| Formula | Symmetry | System | Theory | Calculated band gap [eV] | lab value |
|---|---|---|---|---|---|
| ordered K0.5Li0.5F | P4/mmm, #123 | - | HSE06@PBE | 7.8 | - |
| Na2O | Fm-3m | at 5 GPa | HSE06@PBE | 3.9 | - |
| AlB2-type NbB2 | P6/mmm | - | MS2 | 0.0 | band gap = 0 eV (a metal, no gap) |
| Mg3ZnO4 | Cm | - | GGA-PBE | 2.5 | - |
| RbLaO2 | R-3m, #166 | - | LDA | 3.2 | - |
| HgAlGaS4 | I-4, #82 | - | LDA | 1.7 | - |
| InN | - | at p = 5 GPa | LDA | 0.0 | InN (P63mc) at ambient pressure: band gap = 0.7 eV (approximate) |
| purple plague (AuAl2) | Fm-3m | - | PW91 | 0.0 | band gap = 0 eV (a metal, no gap) |
| B1 NaF | - | (001) in-plane biaxial strain of +1% | AM05 | 6.3 | unstrained NaF (NaCl structure, Fm-3m): band gap = 11.6 eV |
| InAl2N3 | P3m1 | -3% biaxial strain in the (0001) plane | GGA-PBEsol | 1.0 | - |
| 3C-SiC | F-43m | +2.4% uniaxial strain along [110] | GW (G0W0@PBEsol) | 2.0 | unstrained SiC (3C, F-43m): band gap = 2.2 eV (bulk) |
| BeZnSe2 | P3m1, #156 | - | GGA-PBEsol | 2.2 | - |